Crystal & Space group & Functional & Remark & Result & observed \\
\hline
Ag2KPS4 & I-42m & DD-RSH-CAM with spin-orbit coupling & - & computed bandgap energy 2.86 eV & band gap 2.92 eV (powder, optical absorption edge) \\
Cu2Te (cuprous telluride) & P6/mmm & r²SCAN & - & crystallographic density D_x 6.07 g cm⁻³; energy relative to the most stable decomposition products 158 meV/atom; E_coh per atom 3.27 eV/atom; total DOS at the Fermi energy 0.33 per eV per atom & Cu2Te (hexagonal, P6/mmm): density 7.27 g/cm³; Cu2Te (phase not stated): cohesive energy 3.18 eV per atom (heats of formation) \\
ThV2O6 (thorium vanadium oxide) & Cmmm & r²SCAN & - & computed bandgap energy 0.00 eV & - \\
BiTeI & P3m1 & HSE & - & computed bandgap energy 1.72 eV & optical gap 0.39 eV (295 K, absorption) \\
As2SeS2 & Cmc2_1 & r²SCAN+rVV10 & - & mean atomic volume 26.4 Å3/atom & - \\
LiCuS & F-43m & r²SCAN & - & r2SCAN electronic dielectric constant 6.46 & - \\
LiCuPtI6 & C2 & r²SCAN+rVV10 & - & mean atomic volume 30.7 Å3/atom & - \\
CsIrO4 (cesium iridium oxide) & Ima2 & r²SCAN+rVV10 & - & crystallographic density D_x 5.71 g cm⁻³; energy relative to the most stable decomposition products 116 meV/atom; E_coh per atom 4.23 eV/atom & - \\
Na2Sr8Si3Bi2 & R-3m & r²SCAN & - & magnetic moment per atom 0.00 μB/atom & - \\
Li13Cr5O18 (lithium chromium oxide) & Fddd & r²SCAN+U+rVV10 & the magnetic order is undecided & magnetic moment per atom 0.14 μB/atom & - \\
ZnAg2SiO4 & Pc & r²SCAN & - & crystallographic density D_x 5.97 g cm⁻³; energy relative to the most stable decomposition products 15 meV/atom; E_coh per atom 4.51 eV/atom & - \\
BaCdTe2 (barium cadmium telluride) & I-42d & r²SCAN+rVV10 & - & crystallographic density D_x 5.67 g cm⁻³; E_coh per atom 3.34 eV/atom & - \\